When pyrochlore Y₂V₂O₇ is calculated with hybrid DFT (HSE06), the electronic permittivity is 5.48, the refractive index is 2.34, the birefringence is 0.000, the reflectance below the gap is 0.161 and the electronic polarisability is 17.9 Å³ per formula unit.
When V₃O₇ (space group C2/c) is calculated with hybrid DFT (HSE06), the electronic permittivity is 4.76, the refractive index is 2.18, the birefringence is 0.156, the reflectance below the gap is 0.138 and the electronic polarisability is 16.2 Å³ per formula unit.
When LaZrF₇ (space group P2₁) is calculated with DFT (r2SCAN), the electronic permittivity is 2.21, the ionic permittivity is 5.87, the refractive index is 1.49, the birefringence is 0.009, the reflectance below the gap is 0.038 and the electronic polarisability is 10.8 Å³ per formula unit.
We ran hybrid DFT (HSE06) on SrMnO₄ (space group P2₁/c) and found that its electronic permittivity is 3.50, its refractive index is 1.87, its birefringence is 0.133, its reflectance below the gap is 0.092 and its electronic polarisability is 9.27 Å³ per formula unit.
When Mg₃ZnO₄ (space group P-43m) is calculated with DFT (r2SCAN), the electronic permittivity is 3.12, the ionic permittivity is 3.14, the refractive index is 1.77, the birefringence is 0.000, the reflectance below the gap is 0.077 and the electronic polarisability is 9.36 Å³ per formula unit.
We ran hybrid DFT (HSE06) on CsCrV2O7 (space group P2/c) and found that its electronic permittivity is 4.12, its refractive index is 2.03, its birefringence is 0.243, its reflectance below the gap is 0.116 and its electronic polarisability is 17.9 Å³ per formula unit.
We ran DFT (r2SCAN) on Bi3O2F5 (space group Pnma) (remark: has imaginary modes) and found that its electronic permittivity is 3.96, its refractive index is 1.99, its birefringence is 0.066, its reflectance below the gap is 0.110, its electronic polarisability is 17.4 Å³ per formula unit and its highest polar longitudinal frequency is 541 cm-1.
When AlSiTe₃ (space group P-31m) is calculated with r2SCAN and r2SCAN+rVV10, the electronic permittivity is 9.50, the ionic permittivity is 3.79, the refractive index is 3.08, the birefringence is 0.819, the reflectance below the gap is 0.260 and the electronic polarisability is 25.7 Å³ per formula unit.
When AgMg₂GaTe₄ (space group I-42m) is calculated with r2SCAN and r2SCAN+rVV10, the electronic permittivity is 6.75, the ionic permittivity is 2.14, the refractive index is 2.60, the birefringence is 0.054, the reflectance below the gap is 0.197 and the electronic polarisability is 39.9 Å³ per formula unit.
We ran hybrid DFT (HSE06) on tetragonal Rb₂KInF₆ and found that its electronic permittivity is 1.99, its refractive index is 1.41, its birefringence is 0.008, its reflectance below the gap is 0.029 and its electronic polarisability is 11.0 Å³ per formula unit.
When C₂H₂N₈O₃Pb (space group C2/c) is calculated with hybrid DFT (HSE06), the electronic permittivity is 3.50, the refractive index is 1.87, the birefringence is 0.351, the reflectance below the gap is 0.092 and the electronic polarisability is 18.1 Å³ per formula unit.
In the lab, MoTe2 (2H, P63/mmc) shows an electronic permittivity of 8.4 (along c, from reflectance at 1.6 um, at liquid-nitrogen temperature) and a refractive index of 3.3 (at 1550 nm, along c, spectroscopic ellipsometry). In the lab, MoTe2 (P63/mmc) shows a size of the birefringence of 1.54 (roughly, negative, for light of 1,550 nm, by spectroscopic ellipsometry, on exfoliated multilayer flakes). When 3R-MoTe₂ (space group R3m) is calculated with hybrid DFT (HSE06), the electronic permittivity is 14.8, the refractive index is 3.85, the birefringence is 1.411, the reflectance below the gap is 0.345 and the electronic polarisability is 15.2 Å³ per formula unit.
We ran r2SCAN and HSE06 on Sr3Fe3N5 (space group P-1) and found that its electronic permittivity is 7.12, its ionic permittivity is 11.1, its refractive index is 2.67, its birefringence is 0.195, its reflectance below the gap is 0.207 and its electronic polarisability is 26.1 Å³ per formula unit.
We ran r2SCAN and r2SCAN+rVV10 on Sc₂Te₃ (space group R-3) and found that its electronic permittivity is 12.1, its ionic permittivity is 10.9, its refractive index is 3.48, its birefringence is 0.041, its reflectance below the gap is 0.306 and its electronic polarisability is 28.2 Å³ per formula unit.
We ran r2SCAN and r2SCAN+rVV10 on WSeS (space group P-6m2) and found that its electronic permittivity is 11.3, its ionic permittivity is 0.08, its refractive index is 3.36, its birefringence is 1.305, its reflectance below the gap is 0.293 and its electronic polarisability is 10.7 Å³ per formula unit.
When K₄Na₂TeO₆ (space group P2₁/c) is calculated with hybrid DFT (HSE06), the electronic permittivity is 2.75, the refractive index is 1.66, the birefringence is 0.019, the reflectance below the gap is 0.061 and the electronic polarisability is 17.6 Å³ per formula unit.
We ran DFT (r2SCAN) on LaSbO4 (space group P21/c) and found that its electronic permittivity is 3.75, its ionic permittivity is 11.5, its refractive index is 1.94, its birefringence is 0.061, its reflectance below the gap is 0.102 and its electronic polarisability is 10.2 Å³ per formula unit.
We ran DFT (r2SCAN) on La2GeWO8 (space group I-4) and found that its electronic permittivity is 4.14, its ionic permittivity is 12.6, its refractive index is 2.04, its birefringence is 0.034, its reflectance below the gap is 0.116 and its electronic polarisability is 20.0 Å³ per formula unit.
When Bi₂ZrO₅ (space group Pnma) is calculated with DFT (r2SCAN) (remark: has imaginary modes), the electronic permittivity is 6.70, the refractive index is 2.59, the birefringence is 0.181, the reflectance below the gap is 0.196, the electronic polarisability is 16.7 Å³ per formula unit and the highest polar longitudinal frequency is 636 cm-1.
When scheelite DyVO₄ is calculated with hybrid DFT (HSE06), the electronic permittivity is 4.32, the refractive index is 2.08, the birefringence is 0.086, the reflectance below the gap is 0.123 and the electronic polarisability is 8.83 Å³ per formula unit.
When BaGa₂As₂ (space group P2₁/c) is calculated with r2SCAN and r2SCAN+rVV10, the electronic permittivity is 11.5, the ionic permittivity is 7.89, the refractive index is 3.39, the birefringence is 0.455, the reflectance below the gap is 0.297 and the electronic polarisability is 23.6 Å³ per formula unit.
We ran DFT (r2SCAN) on CaAuF5 (space group P-1) and found that its electronic permittivity is 2.27, its ionic permittivity is 4.16, its refractive index is 1.51, its birefringence is 0.178, its reflectance below the gap is 0.041 and its electronic polarisability is 8.42 Å³ per formula unit.
We ran hybrid DFT (HSE06) on Au₂Ga₂SeS₃ (space group C2) and found that its electronic permittivity is 6.92, its refractive index is 2.63, its birefringence is 0.437, its reflectance below the gap is 0.202 and its electronic polarisability is 28.4 Å³ per formula unit.
When La2ZnO4 (space group Pnma) is calculated with DFT (r2SCAN), the electronic permittivity is 3.88, the ionic permittivity is 10.9, the refractive index is 1.97, the birefringence is 0.038, the reflectance below the gap is 0.107 and the electronic polarisability is 14.1 Å³ per formula unit.
When Mg₂ZnN₂ (space group I4/mmm) is calculated with DFT (r2SCAN), the electronic permittivity is 6.22, the ionic permittivity is 6.13, the refractive index is 2.49, the birefringence is 0.332, the reflectance below the gap is 0.183 and the electronic polarisability is 9.00 Å³ per formula unit.
When Ba₂Zn₇F₁₈ (space group P-1) is calculated with DFT (r2SCAN), the electronic permittivity is 2.44, the ionic permittivity is 7.11, the refractive index is 1.56, the birefringence is 0.016, the reflectance below the gap is 0.048 and the electronic polarisability is 26.4 Å³ per formula unit.
When orthorhombic Sm₂TiO₅ is calculated with hybrid DFT (HSE06), the electronic permittivity is 3.90, the refractive index is 1.97, the birefringence is 0.021, the reflectance below the gap is 0.107 and the electronic polarisability is 13.4 Å³ per formula unit.
When RbLuO₂ (space group R-3m) is calculated with hybrid DFT (HSE06), the electronic permittivity is 3.37, the refractive index is 1.84, the birefringence is 0.081, the reflectance below the gap is 0.087 and the electronic polarisability is 6.84 Å³ per formula unit.
We ran hybrid DFT (HSE06) on SrV₂O₄ (space group Pmmn) and found that its electronic permittivity is 4.09, its refractive index is 2.02, its birefringence is 0.277, its reflectance below the gap is 0.114 and its electronic polarisability is 10.9 Å³ per formula unit.
As measured, InAlP2 (alloy, F-43m) has a refractive index of 2.9251 (film, at 1735.21 nm, spectroscopic ellipsometry at 1.735 µm). We ran hybrid DFT (HSE06) on InAlP2 (space group I-42d) and found that its electronic permittivity is 8.11, its refractive index is 2.85, its birefringence is 0.032, its reflectance below the gap is 0.231 and its electronic polarisability is 15.4 Å³ per formula unit.
We ran hybrid DFT (HSE06) on Ba3La2Cr2Ti3O15 (space group Cmmm) and found that its electronic permittivity is 5.26, its refractive index is 2.29, its birefringence is 0.021, its reflectance below the gap is 0.154 and its electronic polarisability is 43.2 Å³ per formula unit.
We ran DFT (r2SCAN) on MgHf(SO4)3 (space group R3c) (remark: has imaginary modes) and found that its electronic permittivity is 2.48, its refractive index is 1.57, its birefringence is 0.017, its reflectance below the gap is 0.050, its electronic polarisability is 19.4 Å³ per formula unit and its highest polar longitudinal frequency is 1344 cm-1.